First-principles data

## NaLaSn2O6 (Imm2, #44)
PBEsol results
heat of formation: -2.2 eV per atom

## Sr2RuNbO6 (C2/m, #12), (001) plane strained biaxially by -0.8%
PBEsol results
N(E) within ~0.2 eV of E_F: 0.334 states/eV per atom
spin polarization P close to the Fermi level: -72.29 %
highest spin magnetic moment among all atomic sites: 0.745 μB
strain energy: 1.378 meV per atom
average of the two in-plane principal stresses (tension taken as positive): -2.046 GPa

## BaTaO3 (Pm-3m, #221)
PBEsol results
atomic volume: 14 Å³/atom

## MnFeNi6 (P4/mmm, #123), under uniaxial strain of +2% in the [001] direction
SevenNet-0 (machine-learned potential) results
strain energy: 1.670 meV per atom
longitudinal stress in uniaxial tension (+) or compression (−): 2.484 GPa

## HfTi2NbN4 (P4mm, #99)
PET-MAD-S 1.6 (machine-learned potential) results
remark: without LO-TO splitting
highest phonon wavenumber at q = 0 (without LO–TO splitting): 600 cm⁻¹

## ScAuGe (P6_3mc, #186), at a pressure of 10 GPa
PBE results
remark: doubtful
N(E) within ~0.2 eV of E_F: 0.192 states/eV per atom

## CsSr2AsCl2 (P-6m2, #187), shear strain of +0.75% between the [0001] and [1-100] directions
PBEsol results
remark: without LO-TO splitting
highest phonon wavenumber at q = 0 (without LO–TO splitting): 184 cm⁻¹

## ZnSn3O4 (P4/mmm, #123)
PBEsol results
remark: doubtful: it includes the strain energy of another functional's geometry
heat of formation: -1.1 eV per atom

## MoCrO6 (Amm2, #38), (001) plane strained biaxially by +0.75%
r2SCAN results
longest Cr bond length in the first coordination shell: 1.778 angstrom
(001) out-of-plane strain: -0.931 %

## SnTiO2Se (Pmm2, #25), same cell size and shape as SnTiO2S
LDA results
N(E) within ~0.2 eV of E_F: 0.062 states/eV per atom

## zinc blende InSb (F-43m, #216)
CHGNet 0.3.0+D3(BJ) (machine-learned potential) results
atomic volume: 35 Å³/atom
experiment: volume 33.98 Å³/atom (diffraction)

## ideal beta-cristobalite GeO2 (Fd-3m), at 1.5 GPa
revPBE results
remark: doubtful
hole effective mass m_h* harmonically averaged over directions: 1.789 m0

## rutile CoF2, (001) plane strained biaxially by -4.5%
PBE results
highest spin magnetic moment among all atomic sites: 2.624 μB
experiment: unstrained CoF2 (P42/mnm): ordered moment 2.57 μB (for Co, at a low temperature)

## IrNi3Si4 (Pm, #6), (010) plane strained biaxially by -0.75%
r2SCAN results
calculated E_gap: 0.0 eV

## Hf2TiS6 (P-3m1)
PBE+D3(BJ) results
remark: doubtful: the gap is so narrow that the bands may be inverted
conduction-band effective mass: 0.82 m0

## SrPbTiSnO6 (Pmm2, #25), (001) plane strained biaxially by -3%
MACE-MPA-0 (machine-learned potential) results
strain energy: 18.48 meV per atom
average of the two in-plane principal stresses (tension taken as positive): -5.590 GPa

## Sn5Se2Te3 (R-3m, #166)
PET-OMat-S (machine-learned potential) results
atomic volume: 31 Å³/atom

## WMo3Se8 (Pmm2, #25), (010) plane strained biaxially by +0.75%
r²SCAN+rVV10 results
hole effective mass m_h* harmonically averaged over directions: 0.866 m0

## open-framework Si (Si24) (Cmcm)
PBEsol results
calculated E_gap: 0.4 eV
experiment: band gap 1.29 eV (powder, optical absorption edge)

## LiNaTa2O6 (R3)
PBE results
heat of formation: -2.7 eV per atom

## Pb3C2Ge (P6_3mc, #186)
PET-OMat-S (machine-learned potential) results
remark: without LO-TO splitting
highest phonon wavenumber at q = 0 (without LO–TO splitting): 447 cm⁻¹

## PtPdNi2Si4 (Pm, #6), (001) plane strained biaxially by +1.2%
PBE results
N(E) within ~0.2 eV of E_F: 0.263 states/eV per atom
strain energy: 2.879 meV per atom
average of the two in-plane principal stresses (tension taken as positive): 2.915 GPa

## As3N5 (Imm2, #44), (100) plane strained biaxially by -2.4%
PBEsol+D3(BJ) results
conduction-band effective mass: 0.26 m0

## Ba2TaSnO6 (P4/mmm, #123)
SevenNet-0 (machine-learned potential) results
atomic volume: 15 Å³/atom